First-principles data

GdSb3Th2 [P6_3/mmc]
functional: r2SCAN+rVV10
volume: 31.8 Å³ per atom

PbPtBr6 [R-3]
functional: r2SCAN+rVV10
volume: 30.6 Å³ per atom

chromium tantalate [I4_1md]
functional: DFT-PBE
volume: 11.1 Å³ per atom

Bi2Te4Zn [P3m1]
functional: r2SCAN+rVV10
volume: 33.2 Å³ per atom

Nd3(OH)9·4H2O [Pm]
functional: r2SCAN+rVV10
volume: 8.9 Å³ per atom

HfMn2Pt3Sb3 [Imm2]
functional: DFT-r2SCAN
volume: 20.8 Å³ per atom

ThCr2Si2-type Co2Si2Sr
functional: DFT-PBE
volume: 16.6 Å³ per atom

lanthanum cobalt oxide [P-1]
functional: r2SCAN+U
volume: 11.5 Å³ per atom
observed: LaCoO3 (Pm-3m): volume = 11.15 Å³/atom (diffraction)

GePtSr [P2_13]
functional: DFT-r2SCAN
volume: 24.2 Å³ per atom

Ta5RuB4 [Pmm2]
functional: DFT-PBE
volume: 12.3 Å³ per atom

Ta2Ru [I4/mmm]
functional: DFT-r2SCAN
volume: 16.5 Å³ per atom

Ba3I2O5Tb2 [P4_2/mnm]
functional: r2SCAN+rVV10
volume: 22.9 Å³ per atom

Rb2LiScP2 [Ibam]
functional: HSEsol
volume: 26.5 Å³ per atom

Ca2GaSi2Tb3 [Cmcm]
functional: DFT-r2SCAN
volume: 26.2 Å³ per atom

lithium scandate [I4_1/amd]
functional: DFT-r2SCAN
volume: 10.2 Å³ per atom

HgI4Tl2 [P2_1]
functional: DFT-r2SCAN
volume: 42.5 Å³ per atom

CrCs2Se2 [Ibam]
functional: DFT-PBE
volume: 37.1 Å³ per atom

Nb3Ru3Te8 [R3]
functional: r2SCAN+rVV10
volume: 25.9 Å³ per atom

La3Ni2Pd2Zn4 [Immm], without spin polarization
functional: DFT-r2SCAN
volume: 19.5 Å³ per atom

Au3PbRb3Sb [R3m]
functional: DFT-PBE
volume: 36.6 Å³ per atom

Li2PdSe2 [Immm]
functional: DFT-r2SCAN
volume: 19.1 Å³ per atom

As2CoTi2 [Pn-3m]
functional: DFT-PBE
volume: 16.6 Å³ per atom

PuIr2 [Fd-3m]
functional: DFT-r2SCAN
volume: 18.0 Å³ per atom
observed: volume = 17.70 Å³/atom (diffraction)

IrRuSi2 [P2_1]
functional: DFT-r2SCAN
volume: 13.3 Å³ per atom

Mn2HfAl [Fm-3m]
functional: DFT-r2SCAN
volume: 15.5 Å³ per atom

sodium perchlorate [P-43m]
functional: PBE0
volume: 14.0 Å³ per atom
observed: NaClO4 (Cmcm): volume = 13.58 Å³/atom (diffraction)

HfI6Na2 [I4/m]
functional: r2SCAN+rVV10
volume: 39.9 Å³ per atom

In3Mg3NdPt3 [P-6m2]
functional: DFT-r2SCAN
volume: 21.0 Å³ per atom

sodium manganese trichloride [Pnma]
functional: DFT-r2SCAN
volume: 21.7 Å³ per atom
observed: NaMnCl3 (R-3): volume = 23.36 Å³/atom (diffraction)

La3Ni2O7 [I4/mmm]
functional: DFT-r2SCAN
volume: 12.4 Å³ per atom
observed: La3Ni2O7 (Cmcm): volume = 12.56 Å³/atom (diffraction)

Fe2O7Pb4 [C2/m]
functional: r2SCAN+U
volume: 15.7 Å³ per atom

C14La3 [C2/m]
functional: DFT-r2SCAN
volume: 12.1 Å³ per atom